Calculated properties

[GLLB-SC] MgZnSe2 (R3m): calculated minimum direct band gap = 2.934 eV
[HSE06 hybrid DFT] BaSr3Mg2P4 (Cm): calculated minimum direct band gap = 2.070 eV
[DD-PBE0] Pb2SrS3 (Immm): calculated minimum direct band gap = 2.088 eV
[HSE06 hybrid DFT] Be5STe4 (R3m), +2% equibiaxial strain in (10-10), other strain components zero: calculated minimum direct band gap = 2.566 eV, energy relative to the unstrained structure = 8.095 meV atom⁻¹, avg. in-plane stress (+ = tension) = 2.998 GPa
[DD-r²SCANH] ZnAlBO4 (I-4), +1.6% equibiaxial strain in (001), other strain components zero: calculated minimum direct band gap = 8.049 eV
[WC] Ca4PbTe5 (I4/mmm), +5.4% [100]/[001] shear strain: calculated minimum direct band gap = 1.302 eV
[AK13] In2AlP2Sb (Cm), in the In2AlP2As lattice: calculated minimum direct band gap = 1.611 eV
[HISS+SOC] Zn2SnSiAs3P (P1): calculated minimum direct band gap = 2.037 eV
[r2SCAN meta-GGA] stannite copper cadmium tin sulfide (I-42m), under an applied pressure of 1.5 GPa: calculated minimum direct band gap = 0.335 eV; vs measured: Cu2CdSnS4 (I-42m) at ambient pressure: band gap = 1.38 eV
[LC-ωPBE] Li2SrI4 (C2/m): calculated minimum direct band gap = 9.909 eV, polycrystalline shear modulus in the Voigt-Reuss-Hill approximation = 4.97 GPa, Young's modulus (Voigt–Reuss–Hill average) = 12.96 GPa, Voigt-Reuss-Hill Poisson ratio ν_VRH = 0.303, isotropic aggregate V_P = 2.180 km/s, aggregate shear-wave velocity V_S = 1.159 km/s
[r2SCAN meta-GGA] MgCdSe2 (Cm), under an applied pressure of 1 GPa: calculated minimum direct band gap = 2.097 eV
[HSE06 hybrid DFT] PbZn3Se2Te2 (Amm2): calculated minimum direct band gap = 2.072 eV, hole effective mass (harmonic mean over directions) = 0.571 m0